K$_{3}$Cu$_{8}$S$_{6}$ (potassium copper sulfide) (space group C2/m) by DFT-r2SCAN -> cell volume per atom 18.3 Å^3/atom [experiment: volume = 18.72 Å³/atom (diffraction)]
Rb$_{2}$GaPuCl$_{6}$ (rubidium gallium plutonium chloride) (space group P2$_{1}$/c) by r²SCAN+U -> cell volume per atom 32.8 Å^3/atom
Ba$_{2}$Cd$_{2}$Sb$_{3}$ (barium cadmium antimonide) (space group C2/m) by r²SCAN+rVV10 -> incompressibility 39 GPa
Tl$_{2}$PbNpF$_{8}$ (thallium lead neptunium fluoride) (space group I$\bar{4}$m2) by r²SCAN+U -> magnetization M 0.25 μ_B/atom
YHfZr$_{2}$P$_{4}$ (yttrium hafnium zirconium phosphide) (space group P2/m) by DFT-r2SCAN -> shortest Zr–P bond length 2.63 Å, shortest Hf–P bond length 2.66 Å, shortest Y–P bond length 2.73 Å
beta-platinum dioxide by r²SCAN shifted to the HSE06 gap -> calculated energy difference ΔE (absorption onset minus band gap) 0.14 eV, lowest photon energy with direct absorption coefficient α$_{dir}$ ≥ 10 μm⁻¹ 2.24 eV, direct contribution to the absorption coefficient at 589 nm 0.00 per μm, photovoltaic efficiency limit of a 0.5 μm film from direct optical transitions 17.4 %
K$_{2}$Ca$_{2}$(CO$_{3}$)$_{3}$ (space group R3) by r²SCAN + SOC -> valence-band spin-splitting energy 0.00 meV, conduction band spin-splitting energy 0.00 meV
YAcBi$_{2}$O$_{6}$ (yttrium actinium bismuth oxide) (space group R3) by DFT-r2SCAN -> m$_{h}$* (ab plane) 2.0 m0, m*$_{h}$,∥c 38 m0
Rb$_{2}$NiSb$_{2}$ (rubidium nickel antimonide) (space group Cmcm) by r²SCAN+rVV10 shifted to the HSE06 gap -> calculated energy difference ΔE (absorption onset minus band gap) 0.52 eV, lowest photon energy with direct absorption coefficient α$_{dir}$ ≥ 10 μm⁻¹ 1.78 eV, direct contribution to the absorption coefficient at 589 nm 19 per μm, photovoltaic efficiency limit of a 0.5 μm film from direct optical transitions 18.5 %
Rh5Te8 (space group P-3m1) by DFT-r2SCAN -> Rh 4d projected DOS at the Fermi level (states/eV per Rh atom) 0.84, Te 5s projected DOS at the Fermi level (states/eV per Te atom) 0.037, Te 5p projected DOS at the Fermi level (states/eV per Te atom) 0.55
rubidium lithium molybdate (space group Cc) by DFT-r2SCAN -> ΔH$_{f}$ -2.31 eV/atom
Hf3PtAl3Si2 (space group P-62m) by DFT-r2SCAN -> ΔH$_{f}$ -0.75 eV/atom